Simulation summary

formula; symmetry; case; method; average volume per atom [A^3/atom]; observed
ZrTi4N5; Immm; at 1.5 GPa; PBEsol; 10; -
tetragonal Cu3Se2; P4mm, no. 99; -; PBEsol; 16; Cu3Se2 (P-421m): volume = 17.56 Å³/atom (diffraction)
orthorhombic FeSbO4; Cmmm, no. 65; +1.2% uniaxial strain along [010]; MACE-MPA-0 (machine-learned potential); 12; -
tetragonal Ta2MgO6; P4_2/mnm, no. 136; at 4 GPa; PBEsol; 11; Ta2MgO6 (P42/mnm) at ambient pressure: volume = 11.38 Å³/atom (diffraction)